{"compound": "AlTiPt₆", "space_group": "P4/mmm", "method": "r²SCAN", "ρab (phonon-limited, 300 K) [μΩ·cm]": 31.36, "c-axis resistivity due to electron-phonon scattering at room temperature [μΩ·cm]": 29.95, "electron-phonon coupling parameter": 0.279, "average distance an electron travels between collisions at room temperature [nm]": 6.457}
{"compound": "RbTlSn2Cl6", "space_group": "R3", "method": "r²SCAN", "remark": "doubtful: it relaxed to a cell whose proportions differ from the given one's by over 8%", "static k value": 10}
{"compound": "K₂CdSiS₃Te", "space_group": "Cm", "method": "GGA-PBEsol", "remark": "doubtful", "directionally averaged hole effective mass (harmonic mean) [m_0]": 1.003}
{"compound": "ScAu₄Sn", "space_group": "P6/mmm", "method": "GGA-PBEsol", "incompressibility [GPa]": 118}
{"compound": "Mg2Cd2SSe3", "space_group": "P3m1", "system": "+2% biaxial strain in the (11-20) plane", "method": "r²SCAN", "calculated Eg^dir [eV]": 1.611}
{"compound": "Zr2TaSn", "space_group": "Cmcm", "method": "HISS", "average DOS within approximately ±0.2 eV of the Fermi level [states/eV per atom]": 0.632}
{"compound": "Rh₃Ga", "space_group": "P6₃/mmc", "method": "HSE", "enthalpy of formation [eV atom⁻¹]": -0.4}
{"compound": "V₄InGeN₂", "space_group": "P-6m2", "method": "GGA-PBEsol", "incompressibility [GPa]": 188}
{"compound": "SrCo₂Al₉", "space_group": "P6/mmm", "method": "GGA-PBEsol", "electrical resistivity at 300 K [μΩ·cm]": 13}
{"compound": "D019 Ni₃In", "experiment": "band gap = 0 eV (a metal, no gap)", "method": "HISS", "calculated band gap Eg [eV]": 0.0}
{"compound": "ZrPdAuZn", "space_group": "F-43m", "method": "HSEsol", "calculated band gap Eg [eV]": 0.0}
{"compound": "InAl2NAs2", "space_group": "P3m1", "system": "-1.5% biaxial strain in the (0001) plane", "method": "r²SCAN", "ε⊥ (normal to the (0001) plane) [%]": 0.759}
{"compound": "Zr₄CN₃", "space_group": "Pm", "method": "MACE-MPA-0 (machine-learned potential)", "softest optical mode frequency at q = 0 (negative if unstable) [cm^-1]": 113.1}
{"compound": "Hg₃TeS₂", "space_group": "C2", "method": "r²SCAN", "mean atomic volume [Å³/atom]": 29}
{"compound": "NiIn₂", "space_group": "Fm-3m", "system": "biaxially strained by +1% in the (001) plane", "method": "WC", "remark": "without LO-TO splitting", "ω_max(Γ) [cm^-1]": 180}
{"compound": "La₄O₄TeS", "space_group": "Cmmm", "system": "biaxially strained by +1.6% in the (100) plane", "method": "HSE", "calculated Eg^dir [eV]": 3.324}
{"compound": "In₃Ga₂P₄As", "space_group": "Imm2", "system": "-1.5% (001) biaxial strain, out-of-plane dimension fixed", "method": "r2SCAN-L", "calculated Eg^dir [eV]": 0.911}
{"compound": "NbAlC", "space_group": "P4/nmm", "method": "r²SCAN", "enthalpy of formation [eV atom⁻¹]": -0.3}
{"compound": "PbMg₂ZnSeTe₃", "space_group": "Amm2", "method": "LDA", "remark": "doubtful: it includes the strain energy of another functional's geometry", "enthalpy of formation [eV atom⁻¹]": -0.6}
{"compound": "BaCaN4", "space_group": "C2", "method": "WC", "mean atomic volume [Å³/atom]": 15}
{"compound": "In₂Au₃Sb₅", "space_group": "R3m", "method": "r2SCAN+SOC", "average DOS within approximately ±0.2 eV of the Fermi level [states/eV per atom]": 0.572}
{"compound": "RbCa₂O₆At", "space_group": "R-3", "method": "r2SCAN+D3(BJ)-ATM", "mean atomic volume [Å³/atom]": 17}
{"compound": "Be2Sn2P3Sb", "space_group": "C2", "method": "GGA-PBEsol", "calculated band gap Eg [eV]": 0.2}
{"compound": "SiO2", "space_group": "C2221", "system": "at 4 GPa", "experiment": "SiO2 (P42/mnm) at ambient pressure: optical gap = 8.75 eV (single crystal, 290 K, optical absorption threshold)", "method": "TASK", "calculated Eg^dir [eV]": 8.838}
{"compound": "CaCu₄In", "space_group": "F-43m", "system": "[001] axis strained uniaxially by -1.5%", "method": "r²SCAN", "remark": "without LO-TO splitting", "ω_max(Γ) [cm^-1]": 252}
{"compound": "Ti₄ZnInC₂", "space_group": "P-6m2", "method": "optB88-vdW", "mean atomic volume [Å³/atom]": 15}
{"compound": "TaTiMn", "space_group": "Imma", "method": "PET-OMat-S (machine-learned potential)", "incompressibility [GPa]": 204}
{"compound": "Ti7Au", "space_group": "P4/mmm", "method": "GGA-PBEsol", "c33 [GPa]": 135.3, "c44 [GPa]": 60.68, "ν (Hill average)": 0.408, "longitudinal wave speed cL in a polycrystal [km/s]": 4.881, "polycrystalline transverse sound velocity [km/s]": 1.919, "ΘD (elastic) [K]": 254.2}
{"compound": "zinc-blende ZnSe", "space_group": "F-43m", "system": "+4.5% uniaxial strain along [110]", "experiment": "unstrained ZnSe (F-43m): volume = 22.76 Å³/atom (diffraction)", "method": "r2SCAN+D3(BJ)", "mean atomic volume [Å³/atom]": 23}
{"compound": "InGa₅Te₃Se₃", "space_group": "Cm", "system": "[010] axis strained uniaxially by -1%", "method": "r2SCAN+D3(BJ)", "maximum distance from In to its first-shell neighbors [Å]": 2.814, "mean lateral strain ε_lat [%]": 0.268}
{"compound": "HgAlAsSe", "space_group": "R3m", "method": "GW (G0W0@HSE06)", "calculated Eg^dir [eV]": 1.325}
{"compound": "MoCl₆", "space_group": "P-31m", "system": "pressurized to 0.5 GPa", "method": "PET-OMAD-S+D3(BJ) (machine-learned potential)", "mean atomic volume [Å³/atom]": 22}